Calculated properties

MACE-MPA-0+D3(BJ) (machine-learned potential) run on TaVNb2O10 in Cm, monoclinic (remark: doubtful: the cell and its end members may not have kept one structure) finished: energy of mixing from TaNbO5 and VNbO5 in the C2/m structure = 3.866 meV/atom
PBEsol run on Mn2ZnAl(110) surface in P4/mmm, tetragonal, 7.7 Å film finished: work function = 4.46 eV
PBEsol run on Fe2PdCo3Ni3 in P31m, trigonal finished: spin polarisation near the Fermi level = -65.69 %, largest spin moment on one atom = 2.619 μB, energy of mixing from FeCoNi and PdCoNi in the P3m1 structure = -4.038 meV/atom
AM05 run on Na2GeO3 in Cmc21, orthorhombic finished: volume = 14.3 Å³ per atom [experiment: volume = 13.83 Å³/atom (diffraction)]
HSE06@PBE run on alpha-GeTe(11-20) surface in R3m, rhombohedral, 4.2 Å film finished: ionization potential = 4.58 eV
r²SCAN run on Ta2V2C3N in Fmm2, orthorhombic finished: density of states within about 0.4 eV of the Fermi level = 0.750 states/eV per atom, energy of mixing from TaVN2 and TaVC2 in the Pmm2 structure = 33.62 meV/atom
HSE06 run on wurtzite InAs(10-10) surface, 15.1 Å film finished: ionization potential = 5.21 eV [experiment: InAs (F-43m): ionisation energy = 5.31 eV (photothreshold)]
EAM (force field) run on WMo in Cmmm, (010) surface, 4.5 Å film finished: surface energy = 2.36 J/m²
rSCAN run on rock-salt RbBr in Fm-3m, neutral Li interstitial, 32-atom cell (remark: doubtful: the moment doesn't fit the electron count, so bands are partly filled on this k-mesh) finished: net spin moment of the cell = 0.632 μB, largest spin moment on one atom = 0.003 μB
PBE run on LiCu3 in I4/mmm, tetragonal, neutral lithium vacancy, 32-atom cell finished: mean outward shift of the defect site's first shell of neighbours = -0.042 Å, largest shift of a host atom = 0.043 Å
PBE run on wurtzite AlAs(10-10) surface in P63mc, hexagonal, 7.0 Å film finished: electron affinity = 3.77 eV [experiment: AlAs (zincblende, F-43m): electron affinity = 3.5 eV (298 K)]
revPBE run on FePtSi2 in P21, monoclinic finished: theoretical band gap = 0.00 eV
r²SCAN run on InGaSeTe in P3m1, sheet, 1 layer (remark: doubtful) finished: electron affinity = 4.03 eV
r2SCAN+SOC run on HfZr, (11-20) film, about 10 Å thick, with Mg for the outermost Hf finished: density of states within about 0.2 eV of the Fermi level = 0.899 states/eV per atom
r²SCAN run on MoNiSi in F-43m, cubic finished: net moment = 0.64 μB per atom
PBEsol run on Co2AsI(11-20) surface in P-6m2, hexagonal, 5.4 Å film finished: mean distance to the nearest neighbour = 2.326 Å, distance between the film's outermost nuclei = 6.495 Å, shortest distance between two atoms = 2.278 Å
r²SCAN run on HgZnSSe(11-20) surface in P3m1, trigonal, 8.1 Å film finished: electron affinity = 4.35 eV
MACE-MPA-0 (machine-learned potential) run on Ru(10-10) surface, 4.7 Å film finished: surface energy = 2.66 J/m²
PBE0@PBE run on Ga2AlP2As(010) surface in Imm2, orthorhombic, 7.8 Å film finished: electron affinity = 3.61 eV
WC run on CrB-type TaB(001) surface, 4.7 Å film finished: work function = 3.95 eV [experiment: TaB (Cmcm): work function = 2.89 eV]
PBEsol run on Na2FeCdAs2 in P-4m2, (001) surface, 21.6 Å film finished: work function = 2.35 eV
PET-OMat-S+D3(BJ) (machine-learned potential) run on BaCa2PAs in P4mm, tetragonal, sulfur on the phosphorus site, 1 in 6 finished: substitution energy = -1.66 eV
PBE run on PtSb2(10-10) surface in P-3m1, trigonal, 10.4 Å film finished: surface energy = 0.63 J/m²
LDA run on rutile-type MgF2, gold on the magnesium site, under +1.5% of biaxial strain in the (001) plane, 1 in 8 finished: net spin moment of the cell = 1 μB, largest spin moment on one atom = 0.635 μB
PBE run on Sc3In2N5 in C2/m, (100) surface, 9.2 Å film (remark: doubtful: it includes the strain energy of another functional's geometry) finished: surface energy = 2.18 J/m²
PBE run on GeSiO4(001) surface in P21, monoclinic, 14.3 Å film finished: theoretical smallest direct gap = 2.619 eV
revTPSS run on TaNb2CN2 in C2, monoclinic, under +2.4% of biaxial strain in the (100) plane (on the ordered crystal's own axes) finished: density of states within about 0.4 eV of the Fermi level = 0.415 states/eV per atom
PBE run on LiBC5 in Amm2, orthorhombic finished: lattice constant a = 3.855 Å, lattice constant b = 7.639 Å, lattice constant c = 4.425 Å, density = 1.983 g/cm³, mean distance to the nearest neighbour = 1.587 Å, shortest distance between two atoms = 1.442 Å
PBEsol run on Ti3CN2 in P-3m1, trigonal finished: density of states within about 0.4 eV of the Fermi level = 0.361 states/eV per atom
r²SCAN run on Al2S3 in R-3c, (0001) surface, 5.4 Å film finished: ionization potential = 6.19 eV
r²SCAN run on Ba2N in R-3m, (11-20) surface, 5.9 Å film finished: surface energy = 0.39 J/m²
HSE06@PBE run on wurtzite MgTe(10-10) surface, 11.9 Å film finished: ionization potential = 6.34 eV